First-principles data

r2SCAN+rVV10 predicts that CaFeGe in P4/nmm, No. 129 has a mean atomic volume of 20 A^3/atom.
DD-r2SCANH with spin-orbit coupling gives Rb2Pb2O3 in R32 an offset of the lowest direct gap above the band gap computed with DD-r²SCANH of 0.02 eV.
PBE gives Co6IrPd in Fm-3m, No. 225 a ρ of 11.23 g/cc, an energy above the convex hull of competing phases of 54 meV/atom, a cohesion energy of 5.09 eV/atom and a total density of states (TDOS) at EF of 1.40 per eV per atom.
r2SCAN+U, from the elastic constants predicts that Al3FeO6 in R3, No. 146 has a polycrystalline longitudinal sound velocity of 9.96 km s⁻¹, a polycrystalline shear wave velocity vs of 5.67 km s⁻¹ and a Debye temperature (TD) derived from the elastic tensor of 902 K.
r²SCAN predicts that AlCoO3 in R-3, No. 148 has a ρ of 5.22 g/cc and a cohesion energy of 5.64 eV/atom.
PBE predicts that CsPbS4V in I222, No. 23 has a mean atomic volume of 38 A^3/atom.
r²SCAN predicts that lithium molybdate (Li2MoO4) in Pc, No. 7 (non-spin-polarized) has an incompressibility of 33 GPa.
r²SCAN predicts that EuRhSi in P4/nmm, No. 129 has a magnetization M of 0.0 μB/atom.
PBE predicts that N6Te4U7 in I4/mmm, No. 139 has a ρ of 11.01 g/cc, an energy above the convex hull of competing phases of 19 meV/atom, a cohesion energy of 6.22 eV/atom and a total density of states (TDOS) at EF of 1.44 per eV per atom.
r²SCAN predicts that MnReSi in P-62m, No. 189 has a mean atomic volume of 14 A^3/atom.
r2SCAN+rVV10 gives ordered Ga0.25Al0.75As in I-42m, No. 121 a calculated smallest direct gap of 1.75 eV. In the lab, Ga0.25Al0.75As (alloy, F-43m) shows a smallest direct gap of 2.42 eV (300 K, Schottky barrier photoresponse).
HSE06 predicts that layered lithium niobite has a calculated smallest direct gap of 2.41 eV.
r²SCAN predicts that HfSSe in R-3m, No. 166 has a magnetization M of 0.0 μB/atom.
r2SCAN+U predicts that gamma-iron oxyhydroxide in Cmc21, No. 36 has a ρ of 3.95 g/cc and an energy above the convex hull of competing phases of 25 meV/atom. As measured, it has a density of 3.961 g/cm³ (lepidocrocite, X-ray).
DD-r2SCANH with spin-orbit coupling predicts that chalcopyrite magnesium silicon arsenide has a calculated electronic band gap of 2.0 eV. Measurements on it find a band gap of 1.83 eV.
r2SCAN+rVV10 predicts that AgCeOP in R-3m, No. 166 has a magnetization M of 0.0 μB/atom.